Calculated properties

titanium(III) oxybromide (TiOBr) (space group Pmmn), ultrathin sheet, 2-layer slab by PBE+D3(BJ) -> near-Fermi-level density of states (DOS, window half-width ≈ 0.2 eV) 0.522 states/eV per atom
InGaAl6As8 (space group P1) by DFT (PBEsol) -> enthalpy of formation -0.38 eV per atom
ordered HgSe<sub>0.125</sub>S<sub>0.125</sub>Te<sub>0.75</sub> (space group Amm2) by r2SCAN+D3(BJ) -> enthalpy of mixing ΔH<sub>mix</sub> from the I-42m end members Hg<sub>4</sub>STe<sub>3</sub> and Hg<sub>4</sub>SeTe<sub>3</sub> 0.608 meV atom⁻¹
PbSi3C3Sn, neutral Si-on-C antisite (site 2 of 3) in a sheet, 32-atom cell by PBE+D3 (remark: doubtful) -> near-Fermi-level density of states (DOS, window half-width ≈ 0.4 eV) 0.177 states/eV per atom
β-manganese(II) pyrovanadate (space group C2/m) by SCAN -> largest atomic spin magnetic moment 4.354 μB [measured: Mn2V2O7 (alpha, triclinic, P-1): ordered moment 5.19 μB (single crystal, for Mn, 4 K, single-crystal neutron diffraction refinement)]
GaAl3AsSb3 (space group R3m), (11-20) surface, 4.3 Å film by PET-OMat-S (machine-learned potential) -> surface energy 0.44 J/m^2
IrNiGeSi (space group Pmn2<sub>1</sub>) by PET-OMat-S (machine-learned potential) -> enthalpy of formation -0.47 eV per atom
tungsten digermanide (WGe<sub>2</sub>) (space group I4/mmm), (100) surface plane, film 8.3 angstroms in thickness by DFT (PBEsol) -> near-Fermi-level density of states (DOS, window half-width ≈ 0.2 eV) 0.519 states/eV per atom
L12 AlCu<sub>3</sub>, (111) surface plane, film 8.5 angstroms in thickness by EAM (force field) -> surface energy 1.39 J/m^2
HfVSe<sub>4</sub> (space group C2/m), ultrathin sheet, 2-layer slab by DFT (PBEsol) -> near-Fermi-level density of states (DOS, window half-width ≈ 0.2 eV) 0.478 states/eV per atom, spin polarization ratio near the Fermi energy 73.26 %, largest atomic spin magnetic moment 1.121 μB
NaCl-type barium monoselenide, (001) surface plane, film 16.7 angstroms in thickness by PBE+D3 -> IP 4.24 eV [measured: BaSe (cubic, Fm-3m): ionisation energy 4.7 eV (298 K, photoelectric threshold)]
Fe<sub>4</sub>CoNi<sub>3</sub> (space group Cmmm), neutral Ni antisite on the Fe site, supercell size: 32 atoms by DFT (PBE) -> avg. 1NN radial relaxation around the defect (+ outward, − inward) -0.015 Å, maximum displacement of a host atom from its unrelaxed position 0.031 Å
HfSSe, neutral Se vacancy (site 1 of 3) in a sheet, 27-atom cell, from the pure elements by DFT-LDA (remark: doubtful: it includes the strain energy of another functional's geometry) -> energy of formation 2.92 eV
Re<sub>2</sub>AlB<sub>2</sub> (space group Cmmm) by PET-MAD-S 1.6 (machine-learned potential) -> volume 10.5 A^3/atom
ScGaAlInO<sub>6</sub> (space group R3), neutral Al antisite on the In site, 40-atom supercell, referenced to the pure elements by DFT (r2SCAN) -> energy of formation -3.15 eV
lutetium sesquioxide (Lu<sub>2</sub>O<sub>3</sub>), thin film exposing the (0001) face, approximately 12 Å thick by WC -> IP 6.65 eV